Simulation summary

* L10 NiFe [P4/mmm], strained +2.25% in shear between [100] and [001]: DFT-PBEsol density of electronic states g(E) within roughly 0.2 eV on either side of the Fermi level 0.646 states/eV per atom, average v_F 4.507 10⁵ m/s, degree of spin polarisation around E_F -31.17 %, largest local magnetic moment (spin contribution) 2.532 μB, E_strain 2.498 meV/atom, shear stress 3.293 GPa [expt.: unstrained NiFe (alloy, Fm-3m): ordered moment 2.6 μB (for Fe, neutron diffuse scattering)]
* YTiPt₆ [P4/mmm]: SCAN density of electronic states g(E) within roughly 0.2 eV on either side of the Fermi level 0.481 states/eV per atom
* U₂TlSe₆ [Immm]: DFT-HSE06 density of electronic states g(E) within roughly 0.2 eV on either side of the Fermi level 0.078 states/eV per atom, degree of spin polarisation around E_F 7.48 %, largest local magnetic moment (spin contribution) 1.941 μB
* NbPd [P2/m]: SCAN density of electronic states g(E) within roughly 0.2 eV on either side of the Fermi level 0.649 states/eV per atom
* BaCuSeO₆ [P312]: revTPSS density of electronic states g(E) within roughly 0.2 eV on either side of the Fermi level 0.527 states/eV per atom
* ZnGaSnBi3 [Imm2]: HSEsol density of electronic states g(E) within roughly 0.2 eV on either side of the Fermi level 0.079 states/eV per atom
* Ni₄Al₅ [P1̄]: DFT (LDA) density of electronic states g(E) within roughly 0.2 eV on either side of the Fermi level 0.320 states/eV per atom
* TiFe₅B₂ [Immm], at the lattice parameters of HfFe₅B₂: DFT-PBEsol density of electronic states g(E) within roughly 0.2 eV on either side of the Fermi level 0.692 states/eV per atom, degree of spin polarisation around E_F -22.19 %, largest local magnetic moment (spin contribution) 1.910 μB
* Zr₂B₃ [Cmcm], [001] axis strained uniaxially by +1%: DFT-PBEsol density of electronic states g(E) within roughly 0.2 eV on either side of the Fermi level 0.394 states/eV per atom, E_strain 1.639 meV/atom, uniaxial stress (+ tensile, − compressive) 4.693 GPa
* SnSi₈C [R3m], at 3 GPa: revTPSS (remark: doubtful) density of electronic states g(E) within roughly 0.2 eV on either side of the Fermi level 0.151 states/eV per atom
* WFe₃ [P4/mmm]: BEEF-vdW density of electronic states g(E) within roughly 0.2 eV on either side of the Fermi level 0.717 states/eV per atom, average v_F 3.158 10⁵ m/s, degree of spin polarisation around E_F 19.78 %, largest local magnetic moment (spin contribution) 2.594 μB
* Pd₃S [Cmcm], [100] axis strained uniaxially by +1.5%: DFT-HSE06 density of electronic states g(E) within roughly 0.2 eV on either side of the Fermi level 0.193 states/eV per atom, E_strain 0.929 meV/atom, uniaxial stress (+ tensile, − compressive) 1.361 GPa
* PuIn₃ [Pm3̄m]: LDA (VWN) (remark: not the ground state; doubtful) density of electronic states g(E) within roughly 0.2 eV on either side of the Fermi level 2.392 states/eV per atom, degree of spin polarisation around E_F 77.46 %, largest local magnetic moment (spin contribution) 4.924 μB
* V₅Ir [Cmmm], at 8 GPa: rVV10 density of electronic states g(E) within roughly 0.2 eV on either side of the Fermi level 0.795 states/eV per atom
* ZrW2TaC4 [C2/m]: DFT-r2SCAN density of electronic states g(E) within roughly 0.2 eV on either side of the Fermi level 0.252 states/eV per atom
* ScTiP₂ [P4/mmm]: DFT-r2SCAN density of electronic states g(E) within roughly 0.2 eV on either side of the Fermi level 0.477 states/eV per atom, average v_F 4.939 10⁵ m/s